{"compound": "rock-salt SnSe", "space_group": "Fm-3m, cubic", "system": "+1% (001) biaxial strain", "method": "r2SCAN", "volume per atom [Å3/atom]": 27.5, "experiment": "unstrained SnSe (Fm-3m): volume 27.27 Å³/atom (diffraction)"}
{"compound": "Cu2PbO2", "space_group": "C2/c, monoclinic", "method": "LDA", "remark": "doubtful", "direction-averaged hole mass mh (harmonic mean) [m0]": 1.334}
{"compound": "CsLi6BiO6", "space_group": "R-3m, rhombohedral", "method": "mBJ", "remark": "doubtful", "direction-averaged hole mass mh (harmonic mean) [m0]": 1.458}
{"compound": "InTe", "space_group": "P6_3/mmc, hexagonal", "method": "PBE+D3", "volume per atom [Å3/atom]": 36.7, "experiment": "InTe (Fm-3m): volume 29.22 Å³/atom (diffraction)"}